DFT results

Cs3Sn2Br3Cl4 in Immm
functional: r2SCAN+rVV10
effective electron mass in the b direction: 0.071 m0
electron effective mass along [100]: 0.98 m0

CdSiAsP in Cc
functional: DFT (r2SCAN)
elastic stiffness C11: 133 GPa
elastic stiffness C12: 36.7 GPa
elastic stiffness C13: 60.7 GPa
elastic stiffness C22: 132 GPa
elastic stiffness C23: 60.6 GPa
elastic stiffness C33: 98.2 GPa

Y5Cu4Al in P4/mmm
functional: DFT (r2SCAN)
average partial charge on yttrium by Bader partitioning: 1.48 e
average partial charge on copper by Bader partitioning: -1.50 e
average partial charge on aluminum by Bader partitioning: -1.39 e

Ba3Zn2Ge2 in C2/m
functional: DFT (r2SCAN)
E_f: -0.47 eV atom⁻¹

Nb2Ru3Al in Cmmm
functional: DFT (r2SCAN)
closest Nb–Ru contact distance: 2.66 Å
closest Ru–Al contact distance: 2.66 Å

Na4ThW4O16 in I41/a
functional: r2SCAN shifted to the HSE06 gap
static index of refraction (electronic only): 1.82
ε∞: 3.31
refractive index at a wavelength of 589 nm: 1.85
double refraction at long wavelengths: 0.009
double refraction for 589 nm light: 0.009
Abbe's number: 38

AgNb3O8 in Cm
functional: DFT (r2SCAN)
volume: 14.5 A^3/atom
lab value: AgNb3O8 (Ibam): volume 11.16 Å³/atom (diffraction)

La4Pd12Pt in Im-3m
functional: DFT (r2SCAN)
elastic stiffness C11: 165 GPa
elastic stiffness C12: 108 GPa
elastic stiffness C44: 24.5 GPa